DFT results

CsCl-type LiAu (space group Pm-3m)
functional: DFT (PBEsol)
remark: doubtful
average nearest-neighbour interatomic distance: 2.649 Å
mean bond length between the Li site and its 8 nearest neighbours: 2.649 Å

HfSiC2 (space group P3m1)
functional: SevenNet-0 (machine-learned potential)
remark: without LO-TO splitting
ω_max(Γ): 825 1/cm

Ba4As3 (space group I-43d), -3% uniaxial strain along [001]
functional: DFT (PBEsol)
average DOS within approximately ±0.4 eV of the Fermi level: 0.647 states/eV per atom
strain energy: 6.036 meV/atom
uniaxial tensile stress (negative in compression): -1.839 GPa

FePtGe2 (space group P21), +2.4% biaxial strain in the (001) plane
functional: DFT (PBE)
V/N: 15 Å³ per atom

MnZn5O6 (space group P3m1)
functional: DFT (PBE)
net magnetic moment μ: 0.4 μ_B/atom

ZnI2O6 (space group P21), -0.75% biaxial strain in the (001) plane
functional: PBE0@PBE
calculated VBM–CBM gap: 5.5 eV
expt.: unstrained ZnI2O6 (P21): band gap = 3.9 eV (powder, optical absorption edge)

Cu2Al3 (space group P-3m1)
functional: DFT (PBEsol)
heat of formation: -0.2 eV/atom

CdNi3O4 (space group Pm-3m)
functional: DFT-LDA
average DOS within approximately ±0.2 eV of the Fermi level: 0.835 states/eV per atom

InFeF6 (space group P42nm)
functional: PBE+U
calculated gap between occupied and unoccupied bands at the sampled k-points (may overestimate the band gap, reported as 0 below 0.1 eV): 3.95 eV

Li2NiFeF7 (space group Imma)
functional: PBE+U
net magnetic moment μ: 0.3 μ_B/atom

LiSbO2 (space group R-3m)
functional: DFT (PBE)
length of lattice vector a: 3.378 Å
c-axis length: 15.76 Å
calculated density: 5.140 g/cm³
average nearest-neighbour interatomic distance: 2.343 Å

ordered In0.5Ga0.5As0.5Sb0.5 (space group Pmm2)
functional: r2SCAN meta-GGA
length of lattice vector a: 4.297 Å
unit cell dimension b: 4.336 Å
c-axis length: 6.159 Å
calculated density: 5.516 g/cm³
average nearest-neighbour interatomic distance: 2.591 Å

HgAs2O6 (space group P-31m), +0.75% biaxial strain in the (0001) plane
functional: DFT (PBE)
V/N: 12 Å³ per atom
expt.: unstrained HgAs2O6 (P-31m): volume = 11.28 Å³/atom (293 K, diffraction)

Cu6GaSn (space group Pmm2), +1.6% biaxial strain in the (001) plane
functional: DFT (PBEsol)
V/N: 13 Å³ per atom

Fe2Pd (space group P-6m2)
functional: AM05
remark: doubtful: it includes the strain energy of another functional's geometry
heat of formation: 0.2 eV/atom

Ti3ReS8 (space group Pmm2), on the lattice of Mo3ReS8
functional: DFT (PBE)
average DOS within approximately ±0.4 eV of the Fermi level: 0.349 states/eV per atom

La5YO9 (space group R3), +3.6% biaxial strain in the (0001) plane, other dimensions held
functional: DFT (PBE)
calculated smallest valence-to-conduction band gap at the same k-point: 3.799 eV

LiPd2Mg (space group Fm-3m)
functional: PET-OMat-S (machine-learned potential)
V/N: 15 Å³ per atom

B2 TiRu (space group Pm-3m)
functional: DFT (PBEsol)
heat of formation: -0.7 eV/atom
expt.: formation enthalpy = -0.798 eV per atom (by calorimetry)

Th2Ag (space group I4/mcm)
functional: DFT-LDA
average DOS within approximately ±0.2 eV of the Fermi level: 1.332 states/eV per atom

ordered Ba0.5Ca0.5TiO3 (space group Fm-3m), +2.4% biaxial strain in the (001) plane, other dimensions held
functional: PET-OMat-S+D3(BJ) (machine-learned potential)
strain energy: 17.03 meV/atom
average in-plane stress (σ_xx + σ_yy)/2 (tensile > 0): 8.734 GPa

ordered Sn0.375Si0.625 (space group Cmm2), -2% uniaxial strain along [100]
functional: DFT (PBEsol)
calculated VBM–CBM gap: 0.0 eV

MnFe2 (space group Fmmm), +3% shear strain between [001] and [100]
functional: PW91
average DOS within approximately ±0.2 eV of the Fermi level: 1.089 states/eV per atom
avg. Fermi velocity v_F: 2.992 10⁵ m/s
spin polarization ratio near the Fermi energy: 51.58 %
highest spin moment of any atom: 2.285 μ_B
strain energy: 4.204 meV/atom
shear component of the stress tensor: 3.779 GPa

WMo7N8 (space group P3m1), +0.5% biaxial strain in the (0001) plane
functional: r2SCAN meta-GGA
length of lattice vector a: 5.767 Å
c-axis length: 5.625 Å
calculated density: 9.917 g/cm³
average nearest-neighbour interatomic distance: 2.142 Å
minimum first-shell coordination distance d_min of N: 2.115 Å
longest N bond length in the first coordination shell: 2.226 Å